{"formula": "TaNbRu3", "sg": "Cmcm, #63", "xc": "PET-OMat-S (machine-learned potential)", "volume [Å³/atom]": 16}
{"formula": "MgLaScZrO", "sg": "Pmmm, #47", "xc": "PBEsol", "density of states within about 0.4 eV of the Fermi level [states/eV per atom]": 0.766, "highest zone-centre vibration of the computed cell [cm⁻¹]": 431.7}
{"formula": "Ba3Mg3AsP2H3", "sg": "R3", "xc": "HISS", "computed band gap [eV]": 2.9}
{"formula": "Co4CuAgAl2", "sg": "Cmmm, #65", "xc": "MACE-MPA-0 (machine-learned potential)", "shear modulus (Hill average) [GPa]": 45.94, "Young's modulus (Hill average) [GPa]": 125.0, "highest zone-centre vibration of the computed cell [cm⁻¹]": 308.0, "Poisson's ratio (Hill average)": 0.360, "longitudinal speed of sound in a polycrystal [km/s]": 5.249, "transverse speed of sound in a polycrystal [km/s]": 2.452}
{"formula": "MgIn5O8", "sg": "F-43m, #216", "xc": "HISS", "density of states within about 0.4 eV of the Fermi level [states/eV per atom]": 0.071}
{"formula": "Rb2AgInI4", "sg": "P2/m, #10", "xc": "r²SCAN", "mean electron effective mass [m_e]": 0.47}
{"formula": "InTe (indium monotelluride)", "sg": "R3m, #160", "case": "-4.5% biaxial strain in the (0001) plane, other dimensions held", "xc": "HSE06+D3(BJ)", "computed smallest direct gap [eV]": 1.764, "energy relative to the unstrained cell [meV/atom]": 37.65, "mean in-plane stress, positive in tension [GPa]": -4.413, "experiment": "unstrained InTe (I4/mcm): band gap = 0.22 eV (polycrystal, optical absorption)"}
{"formula": "Y2BiO2", "sg": "I4/mmm", "case": "+1.2% biaxial strain in the (100) plane", "xc": "r²SCAN", "remark": "without LO-TO splitting", "highest zone-center phonon frequency [cm-1]": 536}
{"formula": "BaV2PdO8", "sg": "P-3", "case": "+1% biaxial strain in the (11-20) plane", "xc": "r²SCAN", "energy relative to the unstrained cell [meV/atom]": 0.867, "mean in-plane stress, positive in tension [GPa]": 0.975}
{"formula": "Cd2OS", "sg": "P3m1, #156", "xc": "SevenNet-l3i5 (machine-learned potential)", "remark": "without LO-TO splitting", "highest zone-center phonon frequency [cm-1]": 372}
{"formula": "Ba2Sc2O5", "sg": "C2/m, #12", "xc": "HSE06", "computed band gap [eV]": 5.2}
{"formula": "Ga2NP", "sg": "P3m1, #156", "case": "+2.4% biaxial strain in the (10-10) plane", "xc": "PBEsol", "remark": "doubtful", "phonon-limited resistivity at 300 K [μΩ cm]": 32}
{"formula": "Li2TlAsTe4", "sg": "I-42m, #121", "xc": "PBEsol", "formation energy [eV/atom]": -0.3}
{"formula": "ordered In2CS0.5Se0.5", "sg": "I-4, #82", "xc": "HSE12s", "mean electron effective mass [m_e]": 0.10}
{"formula": "CaLaAsTe", "sg": "R3m, #160", "xc": "HSE06", "computed band gap [eV]": 1.3}
{"formula": "ordered Mg0.5Cd0.25Zn0.25Se", "sg": "Cm, #8", "case": "+1.6% biaxial strain in the (001) plane, other dimensions held", "xc": "r²SCAN", "mean distance to the nearest neighbour [Å]": 2.551, "shortest distance from Zn to its first shell of neighbours [Å]": 2.496, "longest distance from Zn to its first shell of neighbours [Å]": 2.548}